First-principles data

AM05 run on trigonal kalsilite (KAlSiO4) (remark: doubtful) finished: hole effective mass mh* harmonically averaged over directions = 1.915 m_0
RPBE run on B1 aluminum antimonide finished: compression modulus = 58 GPa [measured: AlSb (F-43m): bulk modulus 59.4 GPa (300 K)]
SevenNet-0 (machine-learned potential) run on BaSrZr2O6 (space group Amm2), +3.6% biaxial strain in the (001) plane finished: ΔE vs. the undeformed cell = 32.09 meV per atom, average in-plane stress (σxx + σyy)/2 (tensile > 0) = 8.995 GPa
MACE-MPA-0 (machine-learned potential) run on VTiCN (space group Cm) finished: ΔEf = -1.07 eV/atom
PBE+D3(BJ) run on BaBiS2F (space group #129), on the lattice of SrBiS2F (remark: without LO-TO splitting) finished: maximum zone-center phonon frequency (no LO-TO splitting) = 388 1/cm
GGA-PBE run on Zn3AlGaO6 (space group R3m) finished: average volume per atom = 11.2 Å3/atom
mBJ run on WMoS4 (space group P-6m2), -2% biaxial strain in the (0001) plane finished: calculated bandgap energy = 1.08 eV [measured: unstrained WMoS4 (alloy, P63/mmc): band gap 1.4 eV (photoluminescence at ambient conditions)]
GGA-PBE run on Ga6NP5 (space group C222), +2.4% biaxial strain in the (001) plane, other dimensions held finished: electron band mass = 0.07 m_0
GGA-PBEsol run on NaLiHgTe2 (space group #115) finished: minimum optical phonon frequency ω_min at the Γ point (imaginary modes negative) = 31.06 1/cm
PBE+D3(BJ) run on WMo3S6Se2 (space group #156), +2% biaxial strain in the (0001) plane finished: out-of-plane strain normal to (0001) = -0.679 %
GGA-PBE run on Al2AsSb (space group #156) finished: hole effective mass mh* harmonically averaged over directions = 0.228 m_0, G_VRH = 33.20 GPa, E_Hill = 83.12 GPa, elastic stiffness c11 = 103.8 GPa, elastic stiffness c12 = 35.63 GPa
GGA-PBEsol run on CuPt-ordered InGaSb2 (space group #160), +2% uniaxial strain along [11-20], other dimensions held finished: ΔE vs. the undeformed cell = 2.989 meV per atom, uniaxial stress (+ tensile, − compressive) = 1.493 GPa
GGA-PBEsol run on TaNbP4 (space group #8), +3.6% uniaxial strain along [100], other dimensions held finished: ΔE vs. the undeformed cell = 23.10 meV per atom, uniaxial stress (+ tensile, − compressive) = 12.68 GPa
rev-vdW-DF2 run on WVS2Se2 (space group #187) finished: net magnetic moment μ = 0.14 μB/atom
revPBE run on PdAu (space group #166), +1.5% biaxial strain in the (10-10) plane finished: electronic density of states near the Fermi level (within about 0.2 eV) = 0.631 states/eV per atom, average vF = 5.262 10⁵ m/s
HSEsol run on AsGa2AlN4 (space group #6) (remark: doubtful: the step to a band edge, which was taken from another method's bands, may not hold here) finished: calculated Eg (direct) = 1.703 eV
GGA-PBEsol run on VMo3C2 (space group Pc), -2% biaxial strain in the (001) plane finished: average volume per atom = 11.6 Å3/atom
PBE+D3(BJ) run on CdI2-type MgI2 (space group P-3m1), +1.12% shear strain between [1-100] and [11-20] finished: minimum optical phonon frequency ω_min at the Γ point (imaginary modes negative) = 66.23 1/cm, average high-frequency dielectric constant = 4.366, n∞ (orientational average) = 2.089
MACE-MPA-0 (machine-learned potential) run on LuGaAl2O6 (space group #146) finished: ΔEf = -2.97 eV/atom
r2SCAN meta-GGA run on Hf4S3SeTe4 (space group #156) (remark: doubtful: it includes the strain energy of another functional's geometry) finished: ΔEf = -1.35 eV/atom
DFT-LDA run on Cu2ZnZrS4 (space group #121) finished: average volume per atom = 18.9 Å3/atom
PET-OMat-S (machine-learned potential) run on RuCo5 (space group #12), -2% biaxial strain in the (100) plane finished: average volume per atom = 11.0 Å3/atom
GGA-PBEsol run on Ga3AlO6 (space group #8), -1% uniaxial strain along [010] finished: electron band mass = 0.28 m_0
HSE06@PBE run on MgSnO2 (space group #40) finished: calculated Eg (direct) = 2.225 eV